DFT results

PBEsol run on SiC in P3m1, #156 finished: energy relative to the P63mc structure = 1.08 meV/atom
r2SCAN+D3(BJ) run on Sb₄SeTe₅ in P1, #1, +0.5% biaxial strain in the (010) plane finished: lattice constant a = 4.259 Å, lattice constant b = 7.315 Å, lattice constant c = 10.57 Å, density = 6.249 g/cm³, mean distance to the nearest neighbour = 2.953 Å, shortest distance from Se to its first shell of neighbours = 2.753 Å
SCAN run on MgZnAl4O8 in F-43m (remark: doubtful) finished: hole mass (harmonic mean over directions) = 1.098 m_e
HSE06@PBE run on AlGa₃N₄ in Cm, #8 finished: calculated smallest direct gap = 3.735 eV [experiment: AlGa3N4 (alloy, P63mc): band gap 3.95 eV (film, 106 nm, 300 K, spectroscopic ellipsometry)]
rev-vdW-DF2 run on RuFe₇ in P6̄m2, #187 finished: density of states within about 0.2 eV of the Fermi level = 1.186 states/eV per atom
PBE run on Ta3W4Ag in Pm, +0.5% uniaxial strain along [010] finished: longest distance from W to its first shell of neighbours = 3.330 Å, mean transverse strain = -0.162 %
rigid-ion Morse (force field) run on Sn₂SiGeO₈ in Pmmm, #47, +1% biaxial strain in the (001) plane, other dimensions held finished: energy relative to the unstrained cell = 4.056 meV/atom, mean in-plane stress, positive in tension = 6.087 GPa
PBE run on Sc₂ZnSe₄ in I4̄2m, #121, on the lattice of ZnIn2Se4 finished: mean electron effective mass = 0.61 electron masses
PBEsol run on TiWGe₂Si₂ in P4mm, #99 finished: volume = 14.4 Å³ per atom
PET-OMat-S+D3(BJ) (machine-learned potential) run on ZnSiN2 in R3m finished: bulk modulus = 175 GPa
r2SCAN run on Pb5GeSi2 in Cm finished: density = 7.273 g/cm³, mean distance to the nearest neighbour = 2.734 Å, lattice constant a = 15.18 Å, lattice constant b = 4.489 Å, lattice constant c = 7.913 Å, β of the conventional cell = 99.44 °
PBE run on CoNi4Si10 in R-3m, +1.5% uniaxial strain along [0001], other dimensions held finished: mean distance to the nearest neighbour = 2.340 Å, shortest distance from Ni to its first shell of neighbours = 2.344 Å, longest distance from Ni to its first shell of neighbours = 2.420 Å
PBE+D3(BJ) run on CaHg2As2 in I4/mmm finished: density of states within about 0.2 eV of the Fermi level = 0.446 states/eV per atom
PBEsol run on MgScAlO4 in R3m finished: hole mass (harmonic mean over directions) = 0.901 m_e
PET-OMAD-S (machine-learned potential) run on AlZnRe₂Mo₂ in Cm, #8 finished: shear modulus (Hill average) = 83.41 GPa, Young's modulus (Hill average) = 221.9 GPa, Poisson's ratio (Hill average) = 0.330, longitudinal speed of sound in a polycrystal = 5.125 km/s, transverse speed of sound in a polycrystal = 2.580 km/s, elastic Debye temperature = 353.2 K
MACE-MPA-0 (machine-learned potential) run on Sr2ZrSnO6 in Amm2 finished: volume = 14.3 Å³ per atom
PET-OMat-S (machine-learned potential) run on SnAl₂ZnN₄ in Pm, #6 finished: lowest optical phonon at the zone centre (negative if imaginary) = 111.0 cm⁻¹
LDA run on TiZrHf₂N₄Br₄, 2D sheet, +1.5% biaxial strain in its plane (remark: doubtful) finished: ionization potential = 6.64 eV
r2SCAN run on Cd₆SeSTe₄ in P3, #143, +1.2% uniaxial strain along [1-100] finished: volume = 32.5 Å³ per atom
MACE-MPA-0 (machine-learned potential) run on Ga5AsSb4 in I-4m2, +1% biaxial strain in the (110) plane finished: volume = 28.8 Å³ per atom
HSE06@PBE run on Ta₂Sr₂O₇ in Fd3̄m, #227, on the lattice of Ca2Ta2O7 finished: calculated smallest direct gap = 3.550 eV [experiment: unstrained Ta2Sr2O7 (Cmcm): band gap 4.5 eV]
PET-MAD-S 1.6 (machine-learned potential) run on NbTaC₂ in R3̄m, #166 finished: lowest optical phonon at the zone centre (negative if imaginary) = 79.51 cm⁻¹
GW (G0W0 from PBE) run on InAlSb2 in P3m1, +1% uniaxial strain along [11-20] finished: calculated band gap = 0.86 eV
MACE-MPA-0 (machine-learned potential) run on Ga₆PN₅ in P31m, #157, +1% biaxial strain in the (0001) plane finished: energy relative to the unstrained cell = 2.026 meV/atom, mean in-plane stress, positive in tension = 2.424 GPa
PBEsol run on IrCoRu₂Si₈ in R3m, #160 finished: formation energy = -0.44 eV per atom
LDA run on I-AuBr in I4₁/amd, #141, +2% biaxial strain in the (110) plane (remark: doubtful: it relaxed to a cell whose proportions differ from the given one's by over 8%) finished: calculated smallest direct gap = 1.208 eV
PBEsol run on Hf₂BaO₅ in C2/m, #12, +1.5% uniaxial strain along [010] finished: energy relative to the unstrained cell = 2.417 meV/atom, uniaxial stress, positive in tension = 3.626 GPa
PBE run on Ge2SiC in P-4m2, -2% biaxial strain in the (001) plane finished: volume = 16.6 Å³ per atom
PBE run on orthorhombic FeS₂, +1% biaxial strain in the (001) plane finished: volume = 13.8 Å³ per atom [experiment: unstrained FeS2 (Pnnm): volume 13.61 Å³/atom (diffraction)]
LDA run on rutile SnO₂, +1% biaxial strain in the (001) plane finished: mean electron effective mass = 0.16 electron masses [experiment: unstrained SnO2 (P42/mnm): electron mass 0.3 m_e (density-of-states)]
r2SCAN+D3(BJ) run on SnGeSSe3 in P3m1, -1.6% biaxial strain in the (0001) plane finished: calculated smallest direct gap = 0.775 eV
r2SCAN+D3(BJ) run on Ga5PAs4 in R3m finished: mean electron effective mass = 0.07 electron masses